TaWRh4Ni2 in Amm2, No. 38 (1 + 1 superlattice) was studied in r2SCAN-L (remark: doubtful: it includes the strain energy of another functional's geometry), where its ΔHf equals -0.33 eV atom⁻¹.
ZnInAsS in R3m was studied in HSE06 hybrid DFT, where its calculated band gap equals 0.92 eV.
A15 Mo3Ga was studied in r2SCAN+SOC, where its ΔHf equals -0.19 eV atom⁻¹. Experiment gives it a formation enthalpy of -66.4 kJ/mol (powder, high-temperature direct synthesis calorimetry).
In2AlGaN2As2 in Pm, No. 6 (1 + 1 superlattice) was studied in DFT (PBEsol), where its electronic density of states near the Fermi level (within about 0.4 eV) equals 0.105 states/eV per atom.
Within BLYP, InBiTeSe in R3m, No. 160 (1 + 1 superlattice) is found to have a ΔHf of -0.40 eV atom⁻¹.
Within SCAN, Li2PbPH in Cmcm is found to have an electronic density of states near the Fermi level (within about 0.4 eV) of 0.107 states/eV per atom.
Within r2SCAN meta-GGA, NaCuMnTeSe in P3m1, No. 156 (1 + 1 superlattice) is found to have a me* of 0.14 mₑ.
AgAu in P4/mmm, No. 123 (3 + 3 superlattice) was studied in PBEsol+D3, where its electronic density of states near the Fermi level (within about 0.4 eV) equals 0.284 states/eV per atom.
CVMo in P-3m1, No. 164 (4 + 4 superlattice) was studied in DFT (PBEsol), where its volume per atom equals 11.5 A^3/atom.
PdRhAl4 in P4/mmm, No. 123 (1 + 1 superlattice) was studied in DFT-LDA, where its electronic density of states near the Fermi level (within about 0.4 eV) equals 0.448 states/eV per atom.
Mo3W3Si2 in R32, No. 155 (1 + 1 superlattice) was studied in DFT (PBEsol), where its ΔHf equals -0.24 eV atom⁻¹.
LaRuIrAsSi in P4mm (1 + 1 superlattice) was studied in r2SCAN+rVV10, where its ΔHf equals -0.96 eV atom⁻¹.
Ru3AsP in P-3m1, No. 164 (2 + 2 superlattice) was studied in DFT-LDA, where its ΔHf equals -0.30 eV atom⁻¹.
Within DFT (PBEsol), Ni3Cu in Imm2, No. 44 is found to have a volume per atom of 10.6 A^3/atom.
Within r2SCAN+rVV10, SnPbO2 in Pm, No. 6 (1 + 1 superlattice) is found to have a hole effective mass (harmonic mean over directions) of 1.085 mₑ.
hcp Y in P6_3/mmc, No. 194 was studied in HSE06 hybrid DFT, where its calculated band gap equals 0.00 eV. In experiments on Y (P63/mmc), the band gap is 0 eV (α, a metal, no gap).